Simulation summary

Within PBEsol, Cd1 Mn1 S1 Se1 (R3m) is found to have a volume of 19.3 Å³ per atom.
Within SevenNet-0 (machine-learned potential), Bi2 O8 Sb1 Ta1 (Cm) is found to have a volume of 14.2 Å³ per atom.
O3 Si1 Zn1 (Ibam) was studied in PBEsol, where its volume equals 14.0 Å³ per atom. In experiments on O3 Si1 Zn1 (C2/c), the volume is 11.05 Å³/atom (diffraction).
Pd was studied in PBEsol, where its volume equals 14.4 Å³ per atom. Experiment gives it a volume of 14.75 Å³/atom (diffraction).
Within MS2, fluorite-type PtSn2 (Fm-3m) is found to have a volume of 22.0 Å³ per atom. Measurements on it find a volume of 22.19 Å³/atom (diffraction).
ordered InP0.5As0.5 (P-4m2) (+3% [001] uniaxial strain) was studied in GFN1-xTB (tight binding), where its volume equals 27.4 Å³ per atom.
N2 Nb1 Zr1 (I41/amd) (biaxial ε∥ = +2%, (001) plane) was studied in LDA, where its volume equals 11.3 Å³ per atom.
Co2Ni2GeSi3 (Pm) (-1.5% biaxial strain in the (001) plane) was studied in vdW-DF, where its volume equals 12.9 Å³ per atom.
NiCuAl2 (P2/m) (+1% biaxial strain in the (001) plane) was studied in EAM (force field) (remark: doubtful: it relaxed to a cell whose proportions differ from the given one's by over 8%), where its volume equals 14.3 Å³ per atom.
Ge2 Si1 (P3m1) was studied in r2SCAN+rVV10, where its volume equals 21.6 Å³ per atom.
Within PET-OMat-S (machine-learned potential), Cd2 Mg5 O7 (C2/m) is found to have a volume of 10.9 Å³ per atom.
Within r²SCAN, Ag1 Al3 Cu2 (Fmm2) is found to have a volume of 14.7 Å³ per atom.
Hf1 N3 Ti1 W1 (P3m1) was studied in PET-OMAD-S (machine-learned potential), where its volume equals 10.2 Å³ per atom.
Ag3 Pd2 (P4/mmm) was studied in PET-OMat-S (machine-learned potential), where its volume equals 16.8 Å³ per atom.
Ag4 Ca1 Sb2 (R-3m) was studied in MACE-MPA-0 (machine-learned potential), where its volume equals 22.8 Å³ per atom.
PtNiSi2 (Pmn21) (+0.75% uniaxial strain along [010]) was studied in PBE, where its volume equals 13.9 Å³ per atom.